compound  symmetry  system  theory  remark  result  expt.
SnBi  Imm2, #44  V_Sn[0] defect, under +2.4% of biaxial strain in the (100) plane, 32-atom cell, Sn-rich  DFT (PBEsol)  -  E_form 0.70 eV  -
ordered LaCI0.5Br0.5  Cm, #8  sheet, 1 layer  PBE+D4  doubtful  work function φ 4.92 eV  -
SnIrO4 (110) surface  I41md, #109  9.3 Å film  DFT (PBEsol)  -  ionization energy 6.23 eV  -
HfVO4  Pc  -  MACE-MPA-0 (machine-learned potential)  -  volume per atom 11.0 Å^3/atom  -
Rb2ZnNiCl6  P-3m1, #164  -  DFT (PBEsol)  -  formation energy from the elements -1.37 eV atom⁻¹  -
3R-MoSe2  R3m, #160  sheet, 1 layer  DFT-LDA  -  ionization energy 5.57 eV  -
ordered W0.75Mo0.25SeTe  Pm, #6  -  PBE+D3(BJ)  -  directional harmonic mean hole mass ⟨1/m_h*⟩⁻¹ 1.151 mₑ  -
MgZn2S2Se (11-20) surface  P3m1, #156  5.9 Å film  HSE06@PBE  -  computed energy band gap 3.49 eV  -
AlN  F-43m  (110) surface, 7.8 Å film  HSE06@PBE  -  electron affinity 2.87 eV  AlN (wurtzite, P63mc): electron affinity = 1.9 eV (298 K)
SnGe2N4  P21/m, #11  -  MACE-MPA-0+D3(BJ) (machine-learned potential)  -  incompressibility 170 GPa  -
Ni2CuAl (110) surface  Pmm2, #25  8.3 Å film  DFT (PBEsol)  -  average DOS within approximately ±0.2 eV of the Fermi level 0.641 states/eV per atom  -
gamma-LiAlO2  -  -  PET-MAD-S 1.6+D3(BJ) (machine-learned potential)  -  volume per atom 10.2 Å^3/atom  volume = 10.43 Å³/atom (345 K, diffraction)